Computed values

* Sc2In4O9 (No. 165): HSE computed least direct gap 4.19 eV, computed band gap with spin-orbit coupling 4.06 eV
* HoBr2F (No. 194): HSE (remark: 4f levels left out) computed least direct gap 5.06 eV
* MgCN2 (R-3m): r2SCAN+rVV10 computed least direct gap 5.16 eV
* LiAgAl2Se4 (No. 82): HSE computed least direct gap 3.19 eV
* In5SnSb3Te (P1): HSE computed least direct gap 0.23 eV, density 5.52 g/cm³, energy above competing phases 11 meV/atom
* Mg4ZnSe5 (No. 4): HSE computed least direct gap 3.41 eV
* Ag2HgSnTe4 (No. 82): HSE computed least direct gap 0.47 eV
* Sr2SiS4 (No. 11): HSE computed least direct gap 4.17 eV [observed: optical gap 4.35 eV (roughly, the onset of absorption, at an unstated temperature, by diffuse reflectance, on a powder)]
* α-boric oxide: HSE computed least direct gap 8.73 eV
* Mg4CdTe5 (No. 160): HSE computed least direct gap 2.53 eV
* AgAlSiTe4 (No. 82): HSE computed least direct gap 2.43 eV
* hexagonal FeInO3: HSE computed least direct gap 3.13 eV
* In2Sb2C4N2H16S7 (C2/c): HSE computed least direct gap 3.73 eV
* Ba3Al2P4 (No. 62): HSE computed least direct gap 2.02 eV
* Mg2SnS4 (Pnma): HSE computed least direct gap 3.31 eV, computed band gap with spin-orbit coupling 3.29 eV, density 3.21 g/cm³, energy above competing phases 3 meV/atom [observed: band gap 2.05 eV (orthorhombic, approximate), density 3.237 g/cm³ (orthorhombic, single crystal, calculated from X-ray cell)]
* AgIn2AsTe2 (I-4m2): HSE computed least direct gap 0.52 eV, computed band gap with spin-orbit coupling 0.32 eV
* Zn2Sn2Sb3P (No. 5): HSE computed least direct gap 0.64 eV
* PbAl4O8 (C2/m): HSE computed least direct gap 4.10 eV, density 5.21 g/cm³, energy above competing phases 63 meV/atom
* CaGe4O9 (No. 5): HSE computed least direct gap 5.10 eV, computed band gap with spin-orbit coupling 5.10 eV
* Gd2B4O9 (P-1): HSE computed least direct gap 7.27 eV
* KCuTe2 (No. 14): HSE computed least direct gap 1.64 eV
* In2TeSe (No. 187): HSE computed least direct gap 0.70 eV
* silver(I) nitrate (No. 161): HSE computed least direct gap 3.74 eV
* thoreaulite (SnTa2O6): HSE computed least direct gap 3.14 eV, computed band gap with spin-orbit coupling 3.10 eV, density 8.18 g/cm³, energy above competing phases -17 meV/atom
* ThP2S6 (No. 84): HSE computed least direct gap 3.65 eV
* Cd2TeSe (No. 160): HSE computed least direct gap 1.03 eV
* Sc3BO6 (No. 36): HSE computed least direct gap 5.65 eV
* Na2Nb4O11 (R3c): r2SCANh computed least direct gap 4.36 eV, computed band gap with spin-orbit coupling 4.12 eV, density 4.84 g/cm³, energy above competing phases 6 meV/atom [observed: Na2Nb4O11 (C2/c): band gap 3.6 eV (powder), density 4.82 g/cm³ (X-ray density)]
* beta-ferrous sulphate: r2SCAN+U computed least direct gap 3.53 eV
* Ca2Zn3S5 (No. 119): HSE computed least direct gap 3.27 eV, density 3.04 g/cm³, energy above competing phases 170 meV/atom
* Ag2GeSeS2 (No. 36): HSE computed least direct gap 1.46 eV
* AgCd2AlO4 (No. 31): B3LYP computed least direct gap 2.26 eV, computed band gap with spin-orbit coupling 2.04 eV, density 5.88 g/cm³, energy above competing phases 20 meV/atom